First-principles data

Within PBEsol, tetragonal BaO₃Ti (P4mm) (-1.2% biaxial strain in the (001) plane) is found to have a calculated smallest direct gap of 2.472 eV. Measurements on unstrained BaO3Ti (tetragonal, P4mm) find a smallest direct gap of 3.13 eV (single crystal, 298 K, from k^2 extrapolation, optical absorption edge).
trigonal Al₃AsP₂ (P3m1) was studied in GW (G0W0@LDA), where its calculated smallest direct gap equals 2.982 eV.
trigonal Bi₂CaMg₂ (P3̄m1) was studied in PBEsol, where its calculated smallest direct gap equals 0.505 eV.
Within HSE06, Ba2CaZr3O9 (P-3m1) is found to have a calculated smallest direct gap of 4.969 eV.
Within WC, trigonal ordered Mg₀.₅Zn₀.₅O (P3m1) (+1.5% uniaxial strain along [0001]) is found to have a calculated smallest direct gap of 1.683 eV. As measured, Mg0.5Zn0.5O (alloy, P63mc) has a band gap of 4.5 eV (film).
Within HSE06, rhombohedral ordered GaP₀.₅As₀.₅ (R3m) (on the lattice of In2PAs) is found to have a calculated smallest direct gap of 0.161 eV. In the lab, GaP0.5As0.5 (alloy, F-43m) shows a smallest direct gap of 2.04 eV (polycrystal, 1e+17 carriers per cm³, 300 K, electroreflectance).
In2GaAlO6 (R3) (+0.8% biaxial strain in the (0001) plane) was studied in LDA, where its calculated smallest direct gap equals 1.819 eV.
Within B3LYP, w-BN (at 2 GPa) is found to have a calculated smallest direct gap of 10.42 eV. Experiment gives BN (hexagonal (layered), P63/mmc) a smallest direct gap of 6.42 eV (film, 300 K, photocurrent excitation spectroscopy).
Within HSEsol, a sheet of ScAsSe2Te (on the lattice of ScSbSe2Te) is found to have a calculated smallest direct gap of 0.587 eV.
Within HSE06, GaAl7P8 (Pm) (+2% uniaxial strain along [010]) is found to have a calculated smallest direct gap of 2.310 eV.
Within LDA, CdI2-type Se₂Sn (-1.5% biaxial strain in the (0001) plane, other dimensions held) is found to have a calculated smallest direct gap of 0.879 eV. Measurements on unstrained Se2Sn (CdI2 type, P-3m1) find a smallest direct gap of 1.97 eV (single crystal, 77 K, allowed direct transitions, optical absorption edge).
ZrO2 (P42/nmc) (+0.75% biaxial strain in the (110) plane) was studied in HSE06@PBE, where its calculated smallest direct gap equals 6.111 eV. Experimentally, ZrO2 (tetragonal, P42/nmc) has a smallest direct gap of 5.87 eV (film, nanostructure, 5 nm layers in Al2O3 nanolaminate, Al2O3 absorption subtracted, optical transmission and reflection).
orthorhombic CaF₄Mg (Cmc2₁) was studied in HSE06@PBE, where its calculated smallest direct gap equals 8.902 eV.
Within HSEsol, rhombohedral Cd₂O₆SnTi (R3) is found to have a calculated smallest direct gap of 3.839 eV.
cubic ordered CdTe₀.₇₅Se₀.₂₅ (P4̄3m) was studied in HSE06, where its calculated smallest direct gap equals 1.047 eV.
Within PBE+D3, K2PbSnBr6 (P4/m) (at 4 GPa) is found to have a calculated smallest direct gap of 0.735 eV.
orthorhombic ordered Hf₀.₇₅Ti₀.₂₅O₂ (C222) was studied in r²SCANh, where its calculated smallest direct gap equals 4.325 eV.
Cd7ZnS8 (P3m1) (+1.6% biaxial strain in the (11-20) plane, other dimensions held) was studied in HSE06@PBE, where its calculated smallest direct gap equals 2.048 eV.
Within PBE0@PBE, rhombohedral ordered Sn₁.₅Ge₁.₅N₄ (R3) is found to have a calculated smallest direct gap of 2.062 eV.
cubic ordered Mg₀.₅Zn₀.₅Al₂O₄ (F4̄3m) (at 20 GPa) was studied in PBE, where its calculated smallest direct gap equals 5.042 eV.
Within PBEsol, Sn4S5Se3 (Cm) (-1.5% biaxial strain in the (100) plane) is found to have a calculated smallest direct gap of 0.273 eV. As measured, unstrained SnS1.25Se0.75 (alloy, P-3m1) has an optical gap of 1.71 eV (300 K, piezoreflectance).
rhombohedral MgO₃Zn₂ (R3) was studied in GW (G0W0@PBEsol), where its calculated smallest direct gap equals 2.932 eV. Measurements on MgO3Zn2 (alloy, P63mc) find a band gap of 3.99 eV (film, optical transmission).
Within GW (G0W0@PBE), hexagonal SeTeW (P6₃mc) (-2.25% biaxial strain in the (0001) plane, other dimensions held) is found to have a calculated smallest direct gap of 1.590 eV.
Within rev-vdW-DF2, monoclinic ordered GeS₀.₂₅Se₀.₂₅Te₀.₅ (Pm) (at 1.5 GPa) (remark: doubtful: the gap is so narrow that the bands may be crossed or inverted) is found to have a calculated smallest direct gap of 0.463 eV.